Calculated properties

SrZnSnSe4 (Ama2, orthorhombic) by the study of doping limits (r2SCAN+rVV10, against HSE06's band edges) → depth of the n-type pinning level below the bottom of the conduction band 0.70 eV, E_pin(p-type) − E_VBM 0.70 eV
Fe2Co5Si (P4/mmm, tetragonal) by r²SCAN → shear modulus μ 102 GPa, E 262 GPa
Mg3MoO6 (R-3, rhombohedral) by HSE06 → calculated Eg^dir 3.95 eV
ZrPd6Bi (P4/mmm, tetragonal) by r2SCAN+rVV10 → shear modulus μ 61 GPa, E 164 GPa
GaNb3O9 (Pmc21), interstitial Zn by r2SCAN, against HSE06's band edges → deepest defect transition level, from the nearer of the VBM and CBM 0.41 eV
Y3Cu5 (Cmcm, orthorhombic), (010) surface by r²SCAN → workfunction 2.93 eV
Sc3TaO6 (Ia-3, cubic) by r²SCAN → theoretical density 5.73 g/cm³, cohesive energy (E_coh) 7.10 eV per atom
Cd5Te4Se (P3m1) by G0W0 with spin-orbit coupling → calculated energy band gap 1.10 eV; vs experiment: Cd5Te4Se (alloy, F-43m): band gap = 1.43 eV (photoluminescence)
Sr16Y7Bi8RhO48 (P-1, triclinic) by r2SCANh → ΔEf -2.56 eV per atom
CaLaPt (Pnma) by r²SCAN → compression modulus 50 GPa
chalcopyrite MgSiAs2 (I-42d, tetragonal) by G0W0 with the Wannier-Mott model (from r2SCAN) (remark: with the binding by the Wannier-Mott model) → calculated G0W0+BSE optical gap 2.09 eV, lowest direct excitonic transition energy from G₀W₀ and the Bethe–Salpeter equation 2.09 eV; vs experiment: optical gap = 1.83 eV (at an unstated temperature)
YSiTe3 (P-31m, trigonal) by HSE06 → calculated energy band gap 1.49 eV
Ni3Si (Pm-3m, cubic), (211) surface, without spin polarization by r²SCAN → workfunction 4.79 eV
Bi16Sc15TaO48 (R3, rhombohedral) by r²SCAN → shear modulus μ 46 GPa, E 117 GPa
Nb3Be3Ga2 (Cmcm, orthorhombic), (001) surface by r²SCAN (remark: on (001), with the saddle 0.66 eV below the gas) → r2SCAN E_act for surface dissociation of H2O (gas-phase initial state) 0.00 eV
CaY2S4 (Pnma, orthorhombic) by r²SCAN → atomic volume 23.7 Å³ per atom
KAg2AsSe4 (I222, orthorhombic) by r2SCAN+rVV10 → net magnetization 0.00 μB/atom
Bi8VSi7O28 (P1, triclinic) by r²SCAN → theoretical density 6.37 g/cm³, energy relative to the most stable decomposition products 53 meV per atom, cohesive energy (E_coh) 5.29 eV per atom
Na3Au3Bi2 (R-3m, rhombohedral) by HSE06 with spin-orbit coupling → calculated energy band gap 0.00 eV
Ba8Bi4O17 (Cm, monoclinic), (40-1) surface by r²SCAN (remark: may be polar) → surface energy σ 0.63 J/m2
Tl4HgI6 (P4/mnc, tetragonal) by HSE06 → calculated Eg^dir 1.79 eV, calculated Eg (with SOC) 1.69 eV
LiNiSbO4 (P4_122, tetragonal) by r2SCAN+U → compression modulus 114 GPa
Mg3Cu3Ga8 (Immm, orthorhombic), (001) surface by r²SCAN → surface energy σ 0.82 J/m2
Sc3Mg4Al (P4mm, tetragonal) by r²SCAN → largest atom-resolved magnetic moment 0.19 μ_B, Js 0.00 T, magnitude of the spin polarisation of the Fermi-level density of states 4 %